First-principles data

Crystal  Space group  Theory  Remark  Result  observed
PbZnB$_{2}$O$_{6}$  No. 14  r2SCAN+rVV10  -  K$_{0}$ 151 GPa  -
cubic GeTe  No. 225  rev-vdW-DF2  -  ρ 6.21 g/cm^3  density = 6.14 g/cm³ (halite)
PtNa$_{2}$Se$_{2}$  No. 36  r2SCAN  -  ρ 5.91 g/cm^3; E$_{compound}$ − E$_{competing}$ phases -35 meV/atom; cohesive energy (E$_{coh}$) 3.55 eV atom⁻¹  -
CaMgZr2N4  R3m  r2SCAN  -  mean atomic volume 13.1 Å3/atom  -
CoHPO$_{3}$·H$_{2}$O  No. 29  r2SCAN+U+rVV10  -  mean atomic volume 9.8 Å3/atom  volume = 10.02 Å³/atom (diffraction)
Al$_{8}$ZnPt$_{4}$Ni$_{6}$Hf  No. 139  PBEsol  -  ρ 10.15 g/cm^3; E$_{compound}$ − E$_{competing}$ phases 41 meV/atom; DOS at E$_{F}$ 0.40 per eV per atom  -
CuNiY$_{3}$Lu$_{3}$Ge$_{4}$ (0 1 0) surface  No. 13  RPBE  on (010), next to Cu and Y  activation barrier E$_{a}$ for dissociating gaseous N$_{2}$ on the surface, calculated with the RPBE functional 0.07 eV; dissociation barrier of adsorbed N$_{2}$ (RPBE) 1.25 eV; E$_{TS}$ for N$_{2}$ dissociation in RPBE 0.07 eV  -
Al$_{19}$Cu$_{6}$Se$_{32}$  No. 8  r2SCAN  -  shear modulus G 25 GPa; Young's modulus 64 GPa  -